Computed values

With r²SCAN, we obtain for orthorhombic SrIrO₄ in Pbcm a magnetic moment of 0.0 μB/atom.
Calculations on YbAu4 in I4/m with r²SCAN yield a magnetic moment of 0.0 μB/atom.
Calculations on orthorhombic CaMnO₃ in Pnma with r2SCAN+U yield a magnetic moment of 0.0 μB/atom.
With r2SCAN+U, we obtain for Ba4Mo3O10 in C2/m a magnetic moment of 0.0 μB/atom.
Calculations on CuGeO3 in C2/m with r2SCAN+rVV10 yield a magnetic moment of 0.0 μB/atom.
Calculations on fluorite-type CoF₂ with r2SCAN+U yield a magnetic moment of 0.0 μB/atom.
Experimentally, Y2NiMnO6 (P21/c) has a saturation moment per atom of 0.497 μB (polycrystal, 5 K, magnetization up to 5 T). With r2SCAN+U, we obtain for double perovskite Y₂NiMnO₆ a magnetic moment of 0.5 μB/atom.
Calculations on tetragonal CuRu₂O₆ in P4₂/mnm with r²SCAN yield a magnetic moment of 0.0 μB/atom.
Calculations on triclinic Ba₂Cu₂CrF₁₂ in P1̄ with r2SCAN+U yield a magnetic moment of 0.0 μB/atom.
Calculations on cubic LuNi₂O₄ in Fd3̄m with r²SCAN yield a magnetic moment of 0.4 μB/atom.
Calculations on Sr7Ru6O21 in R3 with r²SCAN yield a magnetic moment of 0.1 μB/atom.
Calculations on Cu2FeSnS4 in P-42m with r²SCAN yield a magnetic moment of 0.0 μB/atom.
Calculations on hexagonal Ba₃V₂O₃S₄ in P6₃ with r²SCAN yield a magnetic moment of 0.2 μB/atom.
Calculations on La4Ni3O10 in Cmce with r2SCAN+U yield a magnetic moment of 0.2 μB/atom.
With r²SCAN, we obtain for orthorhombic GdYO₃ in Pnma a magnetic moment of 0.0 μB/atom.
Calculations on SrCeI4 in C2/c with r²SCAN yield a magnetic moment of 0.0 μB/atom.
Calculations on cubic CaFe₃Ti₄O₁₂ in Im3̄ with r2SCAN+U yield a magnetic moment of 0.6 μB/atom.
Calculations on tetragonal GaMoO₄ in I4₁md with r2SCAN+U yield a magnetic moment of 0.0 μB/atom.
With r²SCAN, we obtain for double perovskite La₂NiRuO₆ a magnetic moment of 0.0 μB/atom.
Calculations on MoO(PO4) in P4/n with r2SCAN+U+rVV10 yield a magnetic moment of 0.1 μB/atom.
With r2SCAN+U, we obtain for schafarzikite-type NiSb₂O₄ a magnetic moment of 0.0 μB/atom.
Calculations on monoclinic GdPSeS₃ in P2₁/m with r2SCAN+rVV10 yield a magnetic moment of 0.0 μB/atom.
With r²SCAN, we obtain for gersdorffite (NiAsS) in P2₁3 a magnetic moment of 0.1 μB/atom.
Calculations on CeNiAs in P-6m2 with r²SCAN yield a magnetic moment of 0.3 μB/atom.
With r²SCAN, we obtain for Ag3AuF12 in P-1 a magnetic moment of 0.0 μB/atom.
With r²SCAN, we obtain for D023 MnPd3 in I4/mmm a magnetic moment of 0.0 μB/atom.
Calculations on WMo2O8 in P-3m1 with r2SCAN+rVV10 yield a magnetic moment of 0.0 μB/atom.
With r2SCAN+rVV10, we obtain for rhombohedral Y₃N₂ in R3̄m a magnetic moment of 0.0 μB/atom.
With r²SCAN, we obtain for CuNb2O6 in Pbcn a magnetic moment of 0.0 μB/atom.
With r²SCAN, we obtain for PuMg3Rh4 in P4/mmm a magnetic moment of 0.5 μB/atom.
With r2SCAN+rVV10, we obtain for trigonal Zr₃IBr₇ in P3m1 a magnetic moment of 0.2 μB/atom.
Calculations on monoclinic Sr₂FePtO₆ in P2₁/c with r2SCAN+U yield a magnetic moment of 0.6 μB/atom.